Q: What does PET-OMat-S (machine-learned potential) give for CoPd$_2$Si$_6$ (space group P$\bar{3}$m1) (remark: doubtful: it relaxed to a cell whose proportions differ from the given one's by over 8%; without LO-TO splitting)?
A: The highest optical phonon frequency at Γ is 367 cm-1.

Q: What does r2SCAN+SOC give for BaGa$_4$Ge$_3$ (space group P4/mmm)?
A: The volume is 21.8 Å^3/atom.

Q: What does BEEF-vdW give for RuO4 (space group C2/c) (at 1.5 GPa) (remark: without LO-TO splitting)?
A: The highest optical phonon frequency at Γ is 947 cm-1.

Q: What does GGA-PBEsol give for V$_2$MnFe (space group Fm$\bar{3}$m)?
A: The ΔE$_f$ is -0.24 eV atom⁻¹.

Q: What does optB88-vdW give for RbTlHgS2 (space group P2/c)?
A: The electron band mass is 0.42 mₑ.

Task: estimate the GGA-PBEsol result for CsRb$_3$S$_2$ (space group P$\bar{4}$m2) (using the CsRb$_3$Se$_2$ cell parameters).
Answer: theoretical direct gap E$_g$,dir 1.776 eV

Q: What does GGA-PBEsol give for Mg$_2$GeO$_4$ (space group Imma) (external pressure of 12 GPa)?
A: The lowest optical-branch frequency at the BZ center (negative for an imaginary mode) is 156.2 cm-1, the average ε$_∞$ is 3.388 and the n$_{avg}$ (long-wavelength limit, mean over directions) is 1.841.
In experiments on Mg2GeO4 (Fd-3m) at ambient pressure, the refractive index is 1.769 (powder, at 589 nm, grain immersion in white light).

Q: What does HSE give for AgAlSnS4 (space group I-4) (on the lattice of AgAlSnSe4)?
A: The theoretical direct gap E$_g$,dir is 2.569 eV.